Computed values

Q: What does optB88-vdW give for TaMo4 (I4/m, tetragonal)?
A: The N(E) within ~0.4 eV of E_F is 0.522 states/eV per atom.

Task: estimate the PET-OMat-S (machine-learned potential) result for the (110) surface plane of EuSrO2 (P4/mmm, tetragonal) (5.1 Å film).
Answer: surface energy σ 0.32 J m⁻²

Task: estimate the HSEsol result for the (0001) surface plane of alpha-quartz germania (P3_221, trigonal) (7.6 Å film).
Answer: calculated minimum direct band gap 4.626 eV
When bulk GeO2 (hexagonal, quartz type, P3121) is measured, the band gap is 6.6 eV.

Q: What does DFT-PBEsol give for neutral Cd on the Mg site in MgCdTe2 (P3m1, trigonal) (36-atom cell)?
A: The average outward breathing displacement of the defect's nearest neighbours is 0.024 Å and the maximum host-atom displacement is 0.035 Å.

Q: What does HSE06@PBE give for the (110) surface plane of chalcopyrite zinc silicon phosphide (17.2 Å film)?
A: The calculated energy gap is 1.62 eV.
Experiment gives bulk ZnSiP2 (chalcopyrite, I-42d) a band gap of 2.15 eV (single crystal, 77 K, pseudodirect, lowest of three valence bands, polarized optical absorption).

Task: estimate the HSE06@PBE result for the (111) surface plane of diamond (carbon) (10.3 Å film, hydrogen-capped).
Answer: calculated energy gap 3.46 eV
In the lab, bulk C (diamond II, Fd-3m) shows a band gap of 5.47 eV.

Q: What does DFT-PBE give for face-centered cubic cobalt?
A: The C44 is 139.7 GPa, the max. atomic spin moment m_s is 1.661 Bohr magnetons, the Poisson's ratio ν_H in the Hill approximation is 0.291, the polycrystalline P-wave velocity is 6.116 km/s, the v_t (polycrystal) is 3.320 km/s and the Debye temperature from elastic constants is 497.8 K.
Experiment gives Co (Fm-3m) a C44 of 92 GPa (298 K), a Poisson's ratio of 0.337 (β (fcc), 298 K) and a Debye temperature of 410 K (cubic). Experiment gives Co (P63/mmc) a longitudinal speed of sound of 5.73 km/s (polycrystal). Experiment gives Co (cubic close-packed (fcc), nanocrystalline, Fm-3m) an ordered moment of 1.8 μB (film, 21.6 nm, for Co, 300 K, SQUID magnetometry). Experiment gives Co (hcp, P63/mmc) a transverse speed of sound of 3037 m/s, or 3.037 km/s (polycrystal).

Task: estimate the DFT-PBE result for the (001) surface plane of B20 RuGe (P2_13, cubic) (4.8 Å film) (remark: doubtful: it includes the strain energy of another functional's geometry).
Answer: surface energy σ 1.19 J m⁻²